- SrCuMnS3 [P2_1/m]: HSE06 calculated minimum direct energy gap 0.28 eV
- CsAgZnS2 [Cmme]: HSE06 calculated minimum direct energy gap 3.26 eV, calculated energy gap including spin-orbit interaction 3.24 eV; vs experimental value: band gap = 2.12 eV (UV-vis diffuse reflectance)
- MnTe6O13 [R-3]: HSE06 calculated minimum direct energy gap 3.55 eV, calculated energy gap including spin-orbit interaction 3.47 eV
- VSbF5 [C2/c]: HSE06 calculated minimum direct energy gap 2.20 eV, calculated energy gap including spin-orbit interaction 2.15 eV
- YCmZr2O7 [Imma]: HSE06 calculated minimum direct energy gap 4.34 eV, calculated energy gap including spin-orbit interaction 3.75 eV
- RbHoS2 [R-3m]: GW (G₀W₀@r2SCAN) (remark: 4f levels left out) calculated minimum direct energy gap 4.79 eV, renormalisation factor Z at the valence-band maximum 0.78, quasiparticle weight at the conduction band minimum 0.82
- Na2Sr3PuO6 [C2/m]: HSE06 calculated minimum direct energy gap 3.52 eV
- C6H14N2O9 [C2/c]: HSE06 calculated minimum direct energy gap 5.33 eV, calculated energy gap including spin-orbit interaction 5.12 eV
- CeMgInBr6 [P-31c]: HSE06 calculated minimum direct energy gap 3.84 eV
- Rb5NdO4 [Pmmn]: HSE06 (remark: 4f levels left out) calculated minimum direct energy gap 2.97 eV
- MgP2O6 (magnesium metaphosphate) [C2/c]: GW (G₀W₀@r2SCAN) calculated minimum direct energy gap 9.80 eV, renormalisation factor Z at the valence-band maximum 0.82, quasiparticle weight at the conduction band minimum 0.87
- SrMgCu2H6 [C2/c]: HSE06 calculated minimum direct energy gap 2.36 eV, calculated energy gap including spin-orbit interaction 2.36 eV
- C12H12Cl4N10Zn [P-1]: r2SCAN+rVV10 calculated minimum direct energy gap 3.15 eV
- Cs2SrNiF6 [Fm-3m]: HSE06 calculated minimum direct energy gap 6.63 eV
- C6H6As2Cl4N2 [P-1]: HSE06 calculated minimum direct energy gap 3.88 eV, calculated energy gap including spin-orbit interaction 3.78 eV
- C10H12O3 [P-1]: HSE06 calculated minimum direct energy gap 4.68 eV, calculated energy gap including spin-orbit interaction 4.58 eV
- Mg3CoCl8 [R-3m]: HSE06 calculated minimum direct energy gap 4.41 eV
- SrIr2As2 [P3_221]: r2SCAN calculated minimum direct energy gap 0.29 eV, calculated energy gap including spin-orbit interaction 0.15 eV
- TlCdVO4 [P2_1/m]: HSE06 calculated minimum direct energy gap 4.30 eV, calculated energy gap including spin-orbit interaction 3.94 eV, calculated minimum direct band gap with spin-orbit coupling 4.27 eV
- Li3PaSe4 [P2/c]: HSE06 calculated minimum direct energy gap 2.30 eV, calculated energy gap including spin-orbit interaction 2.11 eV, calculated minimum direct band gap with spin-orbit coupling 2.14 eV
- Ge2OF2 [C2/m]: HSE06 calculated minimum direct energy gap 4.39 eV, calculated energy gap including spin-orbit interaction 4.18 eV
- Ag2GeTe2Se [Cmc21]: HSE06 calculated minimum direct energy gap 0.72 eV, calculated energy gap including spin-orbit interaction 0.53 eV, calculated minimum direct band gap with spin-orbit coupling 0.55 eV
- Rb2WI6 [I4/m]: HSE06 calculated minimum direct energy gap 1.05 eV
- NbSe2Br2 [C2/m]: HSE06 calculated minimum direct energy gap 1.78 eV, calculated energy gap including spin-orbit interaction 1.73 eV
- ZnCrO(AsO4) [Pnma]: HSE06 calculated minimum direct energy gap 3.47 eV
- BaSrGdSbO6 [P-1]: HSE06 calculated minimum direct energy gap 5.68 eV, calculated energy gap including spin-orbit interaction 5.61 eV
- C7H13N3O3 [P2_1]: HSE06 calculated minimum direct energy gap 5.21 eV, calculated energy gap including spin-orbit interaction 5.21 eV
- NaLi2TiF8 [P2/m]: HSE06 calculated minimum direct energy gap 4.19 eV
- SrCl2·6H2O [P321]: HSE06 calculated minimum direct energy gap 6.50 eV, calculated energy gap including spin-orbit interaction 6.49 eV
- C11H10N2O5 [P-1]: HSE06 calculated minimum direct energy gap 3.61 eV, calculated energy gap including spin-orbit interaction 3.55 eV
- CaPdAs [Pnma]: HSE06 calculated minimum direct energy gap 0.68 eV, calculated energy gap including spin-orbit interaction 0.45 eV
- Na2BaCrO4 [I-42m]: HSE06 calculated minimum direct energy gap 3.98 eV